Calculated properties

CoAgCu₂ (space group Pmm2, #25) | HSE03 | computed band gap E_g: 0.00 eV
C₁₈H₁₀Cl₂O₂S₂ (space group P-1, #2), uniaxial ε_[100] = +1.5%, ε_⊥ = 0 | DD-PBE0 | computed band gap E_g: 2.97 eV [experiment: unstrained C18H10Cl2O2S2 (P-1): optical gap 2.08 eV (295 K, optical spectroscopy)]
NiSn2P3 (space group Cm) | SCAN | computed band gap E_g: 0.00 eV
ordered Mg₀.₅Cd₀.₅Te₀.₂₅Se₀.₇₅ (space group Fmm2, #42) | revM06 | computed band gap E_g: 3.72 eV
Ca₄RhAg₃ (space group R-3m, #166) | HSE | computed band gap E_g: 0.00 eV
CoPtNi3Al3 (space group Amm2), +1.5% biaxial strain in the (010) plane, other dimensions held | r²SCAN | computed band gap E_g: 0.00 eV
MoRhCu₄ (space group F-43m, #216) | GGA-PBEsol | computed band gap E_g: 0.00 eV
CoPd₂Ni₉ (space group I4/mmm, #139), 67% unlike-species pairs, I4/mmm ordering | r²SCAN | computed band gap E_g: 0.00 eV
Zn3S2Se (space group P63mc), at 6 GPa | LDA | computed band gap E_g: 1.70 eV
MgPd₅Sn (space group P4/mmm, #123) | HSEsol | computed band gap E_g: 0.00 eV
C₂H₅N₃S₃ (space group Cc, #9) | OFR2 | computed band gap E_g: 1.68 eV
auric fluoride (space group C2/m, #12) | HSE06+D3(BJ) | computed band gap E_g: 3.42 eV
AgNi₃Al₄ (space group P4/mmm, #123) | HSE | computed band gap E_g: 0.00 eV
MgGa₂Te₄ (space group C2, #5) | HSE | computed band gap E_g: 2.26 eV
MgB₂GeO₆ (space group R-3, #148) | r2SCAN+rVV10 | computed band gap E_g: 5.41 eV
Ag₂CuAl₂ (space group I4mm, #107) | r2SCAN+rVV10 | computed band gap E_g: 0.00 eV
SrMgYTaO₆ (space group F-43m, #216) | AM05 | computed band gap E_g: 3.15 eV
Y₃AgO (space group P4/mbm, #127), in the Y₃CuO lattice | LAK | computed band gap E_g: 0.00 eV
Pt5Cu (space group Cmmm) | r²SCAN | computed band gap E_g: 0.00 eV
Sr₂Zn₄Ga₃Sn (space group P-4m2, #115), -2.4% biaxial strain parallel to (110) | optPBE-vdW | computed band gap E_g: 0.00 eV
fcc Ar (space group Fm-3m), at 3 GPa | rVV10 | computed band gap E_g: 8.77 eV [experiment: Ar (solid, Fm-3m) at ambient pressure: band gap 13.85 eV (exciton series limit, solidified gas, electron energy loss)]
SnGe₂STe₂ (space group P-3m1, #164), pressure: 2 GPa | GGA-PBEsol | computed band gap E_g: 0.00 eV
InCrFBrCl (space group Pmm2), spins alternating (001) planes | SOGGA | computed band gap E_g: 0.00 eV
ferberite (ferrous tungstate), +2.25% (001) biaxial strain, out-of-plane dimension fixed | GGA-PBEsol | computed band gap E_g: 0.00 eV
MgPb₃S₄ (space group R-3m, #166) | r2SCANh | computed band gap E_g: 0.98 eV
PbMn₂Cl₆ (space group P-31m, #162), uniaxial strain ∥ [0001]: -1% | HSE | computed band gap E_g: 4.17 eV
V₃Co₄Ge₂Si₂ (space group Immm, #71) | HISS | computed band gap E_g: 0.00 eV
ordered ZrIrSi₀.₇₅Ge₀.₂₅ (space group Pm, #6) | HISS | computed band gap E_g: 0.00 eV
SrCu₂O₂ (space group I4₁/amd, #141), in the BaCu₂O₂ lattice | HSEsol | computed band gap E_g: 3.18 eV [experiment: unstrained SrCu2O2 (tetragonal, I41/amd): optical gap 3.3 eV (direct, approximate)]
C₇H₄I₂O (space group P2₁, #4) | HSE06+D3 | computed band gap E_g: 3.05 eV
Ti4AlN3 (space group P63/mmc), +1.8% shear strain between [1-100] and [11-20] | HISS | computed band gap E_g: 0.00 eV [experiment: unstrained Ti4AlN3 (P63/mmc): band gap 0 eV (a metal, no gap)]
Li₂ThBi₂ (space group P-3m1, #164), pressure: 1 GPa | HSE12+SOC | computed band gap E_g: 0.15 eV